First-principles data

tetragonal Ca2CrO4 in I4/mmm, magnetic moments reversed on every other (110) plane / r²SCAN / magnetization M 0.0 μ_B/atom
MgMn2HgSTe3 in Pm / PBEsol+SOC (remark: not the ground state) / magnetization M 1.2 μ_B/atom
rutile VO2, under uniaxial strain of +3% in the [110] direction / HSE / magnetization M 0.3 μ_B/atom
tetragonal NdOI in P4/nmm / LDA+U+SOC / magnetization M 1.0 μ_B/atom
Mn2Fe5Pd3 in P2/m / r²SCAN / magnetization M 2.2 μ_B/atom
orthorhombic ErSeBr in Pmmn / PBE0-1/3 (remark: not the ground state) / magnetization M 1.0 μ_B/atom
hexagonal ZrVSi in P-62m / HSE / magnetization M 0.7 μ_B/atom
tetragonal Ag2MnGeS4 in I-4, spin spiral with a rotation angle of 120° / rVV10 / magnetization M 0.0 μ_B/atom
cubic NbRuCoAl in F-43m / HSE / magnetization M 0.2 μ_B/atom
monoclinic MnGeCl4 in C2/m / PBEsol+SOC / magnetization M 0.8 μ_B/atom
cubic NbCu2 in Fd-3m / HSE12 / magnetization M 0.5 μ_B/atom
CoPt3 in Pm-3m, +1% biaxial strain in the (110) plane / r²SCAN (remark: doubtful: the run may have ended in a false, metastable or unconverged electronic or spin state) / magnetization M 0.8 μ_B/atom; vs experimental value: unstrained Co0.25Pt0.75 (Pm-3m): saturation moment per atom = 0.7 μB
triclinic MnTiF6 in P-1, -2% (010) biaxial strain / BLYP / magnetization M 0.0 μ_B/atom
DyNi2Pb in Fm-3m / HSE / magnetization M 1.4 μ_B/atom
triclinic CoMn2VO6 in P1, using the CoMn2NbO6 cell parameters / GGA-PBEsol / magnetization M 0.2 μ_B/atom
HfMnIrRh in F-43m / LDA / magnetization M 1.2 μ_B/atom
monoclinic C18H19Cl2FeN6O3S2 in Cc / RS-DDH / magnetization M 0.1 μ_B/atom
Cu3Co4Si in I4/mmm / optPBE-vdW / magnetization M 0.4 μ_B/atom
cubic Fe3Si in Fm-3m / HSE / magnetization M 2.0 μ_B/atom; vs experimental value: saturation moment per atom = 1.15 μB (D0_3, polycrystal, 300 K, MPMS magnetometry)
hexagonal Fe3As in P63/mmc, 120° magnetic order / GGA-PBEsol / magnetization M 0.0 μ_B/atom
orthorhombic MnW5 in Cmmm, magnetic moments reversed on every other (001) plane / r²SCAN / magnetization M 0.0 μ_B/atom
monoclinic C4H12Br4CuN2 in C2/c, at a pressure of 6 GPa / HSE06+D3 / magnetization M 0.0 μ_B/atom
SrCuV2F11 in I4/m / PBE+U / magnetization M 0.1 μ_B/atom
tetragonal MgVF6 in P4/mmm, P4/mmm site ordering, fraction of unlike pairs = 33% / LDA / magnetization M 0.1 μ_B/atom